Simulation summary

[DD-RSH-CAM with spin-orbit coupling] Sr5Nb4O15 (P-3m1): calculated electronic band gap = 5.09 eV [experiment: Sr5Nb4O15 (P-3c1): optical gap = 4.04 eV (at an unstated temperature, from the onset of diffuse reflectance, on a powder)]
[HSE06] SrLaZnRuO6 (Pc): calculated electronic band gap = 2.61 eV